DFT (LDA) run on InAuS (space group Cmme) (remark: doubtful) finished: lattice constant c = 5.084 Å
DFT-PBE run on CrVO4 (space group P-421m), -1.2% biaxial strain in the (100) plane finished: lattice constant c = 5.681 Å, density = 4.695 g/cm³, mean distance to the nearest neighbour = 1.882 Å, shortest distance from Cr to its first shell of neighbours = 1.926 Å, longest distance from Cr to its first shell of neighbours = 1.949 Å, strain normal to the (100) plane = 1.485 %
DFT-PBEsol run on CaYPS (space group P4/mmm), -2.4% biaxial strain in the (100) plane finished: lattice constant c = 5.506 Å, density = 3.718 g/cm³, mean distance to the nearest neighbour = 2.753 Å, shortest distance from Y to its first shell of neighbours = 2.753 Å, longest distance from Y to its first shell of neighbours = 2.792 Å, strain normal to the (100) plane = 1.577 %
DFT-PBEsol run on cristobalite-type boron arsenate, under biaxial strain of +2% in the (110) plane finished: lattice constant c = 6.945 Å, density = 3.476 g/cm³, mean distance to the nearest neighbour = 1.516 Å, shortest distance from B to its first shell of neighbours = 1.476 Å, longest distance from B to its first shell of neighbours = 1.476 Å, strain normal to the (110) plane = -1.297 %; vs measured: unstrained BAsO4 (I-4): a = 4.466, c = 6.814 Å (diffraction), density = 3.64 g/cm³